crystal  space group  system  theory  volume [Å³ per atom]  experimental value
CdHfN$_2$  #122  -  r2SCAN  15.5  -
ScZrAl  #107  -  HSE12  21.0  -
Na5Li3S4  Pm  -  HSE06  18.9  -
CdZn5Se6  P3m1  -  PBEsol  23.3  -
In$_3$Ga$_5$P$_2$As$_6$  #160  -  HSE06  24.3  -
Ti$_2$Ni$_3$  #12  -  PBEsol  12.3  -
TiW  #25  -  EAM (force field)  17.4  -
MgTiAg$_4$  #65  -  HSE06  17.3  -
ordered Sn$_{0.6}$Ge$_{0.4}$S$_2$  #164  -2.4% isotropic strain within the (0001) plane  vdW-DF3-opt1  20.8  -
W$_2$Nb$_5$  #166  -  HSE06  17.1  -
AlYZn$_4$  #191  -  HSE06  17.9  -
NiSe$_2$ (nickel diselenide)  #164  -2.4% isotropic strain within the (0001) plane  rVV10  18.7  unstrained NiSe2 (Pa-3): volume = 17.65 Å³/atom (diffraction)
PbS$_2$ (lead(IV) sulfide)  #58  -  vdW-DF-C09  27.6  -
Ba$_4$BiTe$_2$Br  #139  -  PBEsol  41.5  -
CsKPt3Se4  Fmm2  -  SevenNet-l3i5 (machine-learned potential)  30.9  -
wurtzite silicon carbide  -  +2.4% isotropic strain within the (11-20) plane  r2SCAN+D4  10.7  unstrained SiC (P63mc): volume = 10.34 Å³/atom (diffraction)
MgCd3SeTe3  P3m1  -1.5% uniaxial strain along [11-20]  PBEsol  32.3  -
L12 Ni$_3$Sn  #221  uniaxial strain ε = +0.8% along [001]  r2SCAN  12.6  unstrained Ni3Sn (Pm-3m): volume = 13.03 Å³/atom (diffraction)
Ba$_2$CuO$_2$Cl  #166  -  HSE06  25.1  volume = 24.99 Å³/atom (diffraction)
HgSe  Pnma  -  PET-OMat-S+D3(BJ) (machine-learned potential)  27.5  HgSe (F-43m): volume = 28.07 Å³/atom (diffraction)
LaPdGe2Si  I4mm  -  HISS  19.3  -
In$_4$S$_2$Te$_3$Se  #1  -1% isotropic strain within the (010) plane  HSE06  32.8  -
MnCoSi$_4$  #123  -  HSE06  12.5  -
α-tin  #227  P = 2 GPa  LDA  32.4  Sn (Fd-3m) at ambient pressure: volume = 34.19 Å³/atom (diffraction)